Computed values

Task: estimate the mBEEF result for MoRuIrO6 (P3m1, No. 156) (biaxial ε∥ = -1%, (0001) plane).
Answer: V/N 10 Å3/atom

Task: estimate the DFT (LDA) result for BaSn2O3 (C2/c).
Answer: calculated band-gap energy 1.1 eV

Task: estimate the DFT (LDA) result for ordered PbSe0.5S0.5 (C2/m, No. 12).
Answer: V/N 26 Å3/atom

Task: estimate the DFT-HSE06 result for full-Heusler MnFe2Si (-0.75% [001] uniaxial strain).
Answer: DOS within ~0.2 eV of EF 0.388 states/eV per atom, spin polarisation near the Fermi level -40.22 % and largest atomic spin magnetic moment 3.991 μ_B

Task: estimate the DFT-r2SCAN result for Re2FeSn3 (Cmmm, No. 65) (remark: doubtful; without LO-TO splitting).
Answer: top zone-centre optical mode 253 cm-1

Task: estimate the mBEEF result for ordered PbGe0.6Si0.4 (R3m, No. 160) (remark: doubtful: it includes the strain energy of another functional's geometry).
Answer: ΔEf 0.3 eV/atom

Task: estimate the DFT-PBEsol result for stannite copper cadmium tin sulphide.
Answer: V/N 21 Å3/atom

Q: What does DFT-PBEsol give for Cd2BN2Cl (C2/c, No. 15) (remark: without LO-TO splitting)?
A: The top zone-centre optical mode is 1691 cm-1.

Task: estimate the MS0 result for Rb3AgBr2 (I4/mmm).
Answer: effective mass of electrons 0.49 m_e

Task: estimate the DFT-r2SCAN result for ScRhPtSn (I-4m2, No. 119).
Answer: product of resistivity and electron mean free path in the ab plane 45.76 10⁻¹⁶ Ω m² and c-axis resistivity–mean free path product 18.95 10⁻¹⁶ Ω m²

Q: What does PET-OMat-S (machine-learned potential) give for Hf3ScPd2Au6 (I4mm, No. 107)?
A: The V/N is 18 Å3/atom.

Task: estimate the DFT-r2SCAN result for Li2TaNbO6 (Amm2) (remark: without LO-TO splitting).
Answer: top zone-centre optical mode 889 cm-1

Task: estimate the DFT-HSE06 result for tetra-auricupride (AuCu) (-1% [110] uniaxial strain) (remark: without LO-TO splitting).
Answer: top zone-centre optical mode 187 cm-1

Experimentally, unstrained Si (phase not stated) has a band gap of 1.17 eV (near 0 K).
Q: What does SCC-DFTB (tight binding) give for elemental silicon (C2/m, No. 12) (+2% uniaxial deformation along [100], cell otherwise fixed)?
A: The calculated band-gap energy is 1.0 eV.

Q: What does PET-OMAD-S (machine-learned potential) give for GeSi3C6 (Cm) (at 10 GPa) (remark: without LO-TO splitting)?
A: The top zone-centre optical mode is 1080 cm-1.

Task: estimate the PET-MAD-S 1.6 (machine-learned potential) result for YPt4Ag (F-43m, No. 216).
Answer: V/N 18 Å3/atom

Q: What does DFT-r2SCAN give for In3GaAl2As6 (P3m1, No. 156)?
A: The V/N is 26 Å3/atom.

Task: estimate the DFT-r2SCAN result for Sc4S (R-3m) (at 1 GPa).
Answer: lattice parameter a 3.417 Å, c-axis lattice parameter 33.35 Å, mass per unit volume 3.129 g/cm³, average nearest-neighbor distance 2.843 Å, minimum first-shell distance around Sc 2.544 Å and distance from scandium to the furthest atom in its first coordination sphere 3.417 Å

Task: estimate the DFT-PBEsol result for SrRuTeO6 (P312, No. 149) (-2.4% uniaxial deformation along [0001], cell otherwise fixed).
Answer: lowest optical phonon frequency at Γ (imaginary shown as negative) 136.1 cm-1

Q: What does DFT-HSE06 give for CdHgSe2 (Cm) (+0.75% biaxial strain in the (001) plane)?
A: The calculated band-gap energy is 0.6 eV.

Q: What does DFT-r2SCAN give for CuAl6Ge2 (P-62m, No. 189)?
A: The ΔEf is 0.1 eV/atom.

Q: What does DFT-HSE06 give for YRh2NiB (P4/mmm)?
A: The DOS within ~0.2 eV of EF is 0.052 states/eV per atom, the shear modulus (VRH average) is 87.40 GPa, the E_VRH is 227.0 GPa, the elastic stiffness c11 is 350.9 GPa, the elastic stiffness c12 is 125.5 GPa and the elastic stiffness c13 is 107.2 GPa.

Q: What does SG4 give for Sb6S3Se2Te4 (Cm, No. 8) (under 3 GPa)?
A: The calculated band-gap energy is 0.0 eV.

Task: estimate the DFT-HSE06 result for RbPN2 (I4/mcm, No. 140) (remark: doubtful: it includes the strain energy of another functional's geometry).
Answer: alloy formation enthalpy from the I4/mcm parent compounds RbN3 and RbP3 205.4 meV atom⁻¹

Task: estimate the DFT-r2SCAN result for Li2ScTlS2Se2 (P1).
Answer: lowest optical phonon frequency at Γ (imaginary shown as negative) 63.40 cm-1

Q: What does DFT-r2SCAN give for Na2InSbIBr5 (P1, No. 1)?
A: The mass per unit volume is 3.872 g/cm³, the average nearest-neighbor distance is 2.905 Å, the lattice parameter a is 7.493 Å, the cell length b is 7.544 Å, the c-axis lattice parameter is 8.133 Å and the mean nearest-neighbour (NN) distance of iodine for a coordination number of 4 is 3.199 Å.

Task: estimate the DFT-r2SCAN result for Fe2In3 (P-3m1, No. 164) (remark: without LO-TO splitting).
Answer: top zone-centre optical mode 232 cm-1

Task: estimate the MACE-MPA-0 (machine-learned potential) result for TaNbNi (Ima2, No. 46).
Answer: polycrystalline transverse sound velocity 2.169 km/s and elastic-constant Debye temperature TD 290.1 K

As measured, MgLa2TiO6 (P21/c) has a highest zone-centre phonon of 722.2 cm⁻¹ (powder, Raman).
Task: estimate the DFT-PBEsol result for MgLa2TiO6 (R-3, No. 148) (remark: without LO-TO splitting).
Answer: top zone-centre optical mode 719 cm-1

Task: estimate the DFT-r2SCAN result for OsCuAl (P4/nmm, No. 129) (remark: without LO-TO splitting).
Answer: top zone-centre optical mode 328 cm-1

Task: estimate the DFT-r2SCAN result for InAl2P2As (P3m1) (+1.5% biaxial strain in the (10-10) plane).
Answer: V/N 23 Å3/atom

Task: estimate the DFT-r2SCAN result for InAl4P5 (R3m) (remark: doubtful).
Answer: κL along the c axis at room temperature 15.06 W/m-K